PBEsol gives RbNaLi2Se4 (space group P-6m2) (3 + 3 superlattice) a density of 3.629 g/cm³, a mean NN distance of 2.775 Å, a lattice parameter along the a axis of 4.831 Å, a lattice constant c of 29.76 Å, a mean separation ⟨d⟩ between sodium and its 6 closest neighbors of 3.050 Å and a mean separation ⟨d⟩ between rubidium and its 6 closest neighbors of 3.063 Å.

r2SCAN gives Cd2Sn2SSe2Te (space group Pmm2) (4 + 4 superlattice) a density of 6.299 g/cm³, a mean NN distance of 2.879 Å, a lattice parameter along the a axis of 4.145 Å, a lattice parameter b of 5.970 Å, a lattice constant c of 16.62 Å and a mean separation ⟨d⟩ between tin and its 6 closest neighbors of 2.999 Å.

PBE gives PdRh (space group P4/mmm) (1 + 1 superlattice) a density of 11.86 g/cm³, a mean NN distance of 2.744 Å, a lattice parameter along the a axis of 2.752 Å, a lattice constant c of 3.869 Å, a mean separation ⟨d⟩ between palladium and its 12 closest neighbors of 2.747 Å and a mean separation ⟨d⟩ between rhodium and its 12 closest neighbors of 2.747 Å.

PBE+D3(BJ) predicts that NbSTe (space group R3m) has a density of 6.447 g/cm³, a mean NN distance of 2.572 Å, a lattice parameter along the a axis of 3.463 Å, a lattice constant c of 18.80 Å and a mean separation ⟨d⟩ between niobium and its 6 closest neighbors of 2.630 Å.

PBE predicts that Heusler Co2FeGe has a density of 8.674 g/cm³, a mean NN distance of 2.483 Å, a lattice parameter along the a axis of 5.735 Å and a mean separation ⟨d⟩ between germanium and its 8 closest neighbors of 2.483 Å. When Co2FeGe (Fm-3m) is measured, a = 5.743 Å (powder X-ray diffraction).

r2SCAN gives Hf2ZrSnH8 (space group R-3m) (1 + 1 superlattice) a density of 7.671 g/cm³, a mean NN distance of 2.031 Å, a lattice parameter along the a axis of 3.291 Å, a lattice constant c of 39.81 Å, a mean separation ⟨d⟩ between zirconium and its 8 closest neighbors of 2.078 Å and a mean separation ⟨d⟩ between tin and its 8 closest neighbors of 2.752 Å.

PBEsol predicts that LaYO3 (space group P3m1) (3 + 3 superlattice) has a density of 6.273 g/cm³, a mean NN distance of 2.331 Å, a lattice parameter along the a axis of 3.780 Å, a lattice constant c of 17.70 Å, a mean separation ⟨d⟩ between lanthanum and its 7 closest neighbors of 2.480 Å and a mean separation ⟨d⟩ between yttrium and its 7 closest neighbors of 2.392 Å.

PBE predicts that WRu2Co (space group P-6m2) has a density of 13.36 g/cm³, a mean NN distance of 2.611 Å, a lattice parameter along the a axis of 2.740 Å, a lattice constant c of 8.505 Å and a mean separation ⟨d⟩ between tungsten and its 12 closest neighbors of 2.735 Å.